Compound  Space group  System  Functional  Remark  Result  lab value
In2AlN2As  Imm2  -  r2SCAN+SOC  -  density of states within about 0.4 eV of the Fermi energy 0.036 states/eV per atom  -
Ta₂Ru  Cmcm  neutral Ru_Ta center (next to 6 Ru and 8 Ta), 36-atom simulation cell  r²SCAN  -  density of states within about 0.4 eV of the Fermi energy 0.677 states/eV per atom  -
Y₄PtSe₂S  P2/m  -  mBEEF  -  density of states within about 0.4 eV of the Fermi energy 0.550 states/eV per atom  -
V₃GaN  Cmcm  neutral Ga_V center (site 2 of 2), 30-atom simulation cell  rev-vdW-DF2  -  density of states within about 0.4 eV of the Fermi energy 0.720 states/eV per atom  -
Nb4SnC2S  P-6m2  neutral C-on-S antisite, 32-atom cell  PBEsol  -  density of states within about 0.4 eV of the Fermi energy 0.451 states/eV per atom  -
YFeSi  P4/nmm  La_Y center, 1 in every 8 substituted  PBEsol  -  density of states within about 0.4 eV of the Fermi energy 0.924 states/eV per atom  -
Hf6FeIn2  P-62m  Ag substituting for In, 1 in 6  r2SCAN-L  -  density of states within about 0.4 eV of the Fermi energy 1.047 states/eV per atom  -
La5ZrZn6Sn6  P-31m  middle pair  PBEsol  -  density of states within about 0.4 eV of the Fermi energy 0.386 states/eV per atom; defect pairing energy (negative when pairing is favourable) -0.260 eV  -
Ti₂TaAg₃Al₆  I4mm  -  r2SCAN+rVV10  -  density of states within about 0.4 eV of the Fermi energy 0.578 states/eV per atom  -
YRu₆P₄  P6̄m2  neutral P_Ru center (11-fold site), 33-atom simulation cell  HSE06  -  density of states within about 0.4 eV of the Fermi energy 0.253 states/eV per atom  -
CaPd₄In₂  I4/mcm  -  PBEsol  -  density of states within about 0.4 eV of the Fermi energy 0.437 states/eV per atom; C11 132.7 GPa; C12 93.40 GPa; C13 102.3 GPa; C33 165.4 GPa; C44 35.18 GPa  -
V₂MoCr  Fm3̄m  Mn_Mo center, 1 in every 8 substituted  HSE06  -  density of states within about 0.4 eV of the Fermi energy 0.687 states/eV per atom  -
WPt2Ge3  Pmc21  -  r2SCAN+SOC  -  density of states within about 0.4 eV of the Fermi energy 0.229 states/eV per atom  -
Ti₃WSi₈  C222  In_Si center (next to 9 Si, 4 Ti and 1 W), 1 in every 16 substituted  r2SCAN+D3(BJ)-ATM  -  density of states within about 0.4 eV of the Fermi energy 0.305 states/eV per atom  -
CaCuAs  P6̄m2  neutral V_As center, 24-atom simulation cell  r2SCAN+D3(BJ)  -  density of states within about 0.4 eV of the Fermi energy 0.271 states/eV per atom  -
NpAl2  Fd-3m  -  SOGGA  -  density of states within about 0.4 eV of the Fermi energy 1.910 states/eV per atom; spin polarization around the Fermi energy 68.01 %; largest single-site spin moment (m_max) 3.815 μ_B  ordered moment = 1.5 μB (for Np, by neutron diffraction, on a polycrystal)
SrMg₈Zn₄  I4/mmm  neutral V_Sr center, 52-atom simulation cell  PBEsol  -  density of states within about 0.4 eV of the Fermi energy 0.410 states/eV per atom  -
Zr₄VCN₄  Cm  -  r²SCAN  -  density of states within about 0.4 eV of the Fermi energy 0.388 states/eV per atom  -
V₂FeIr₉  P4/mmm  neutral v_Ir center (site 1 of 4), 48-atom simulation cell  BEEF-vdW  not the ground state  density of states within about 0.4 eV of the Fermi energy 0.804 states/eV per atom; spin polarization around the Fermi energy 4.61 %; total spin moment m_s of the cell 13.33 μ_B; largest single-site spin moment (m_max) 2.819 μ_B  -
Hf₂WTiC₄  R3m  -  mBEEF  -  density of states within about 0.4 eV of the Fermi energy 0.229 states/eV per atom  -
ordered Zr₀.₅Ti₀.₅Se₂  P2/m  C_Se center (next to 1 Ti and 2 Zr), 1 in every 16 substituted  MS-B86bl  -  density of states within about 0.4 eV of the Fermi energy 0.321 states/eV per atom  -
TaW₃Se₆Te₂  Pmm2  -  rVV10  -  density of states within about 0.4 eV of the Fermi energy 0.290 states/eV per atom; Hill-averaged shear modulus G_H 29.10 GPa; polycrystalline Young's modulus (Hill) 72.46 GPa; Poisson's ratio (Hill) 0.245  -
CaRh₂GaSi  I4mm  As_Si center, 1 in every 5 substituted  HSE06  -  density of states within about 0.4 eV of the Fermi energy 0.294 states/eV per atom  -
ordered Ta₀.₅Nb₀.₅W  F4̄3m  -  BLYP  -  density of states within about 0.4 eV of the Fermi energy 0.673 states/eV per atom  -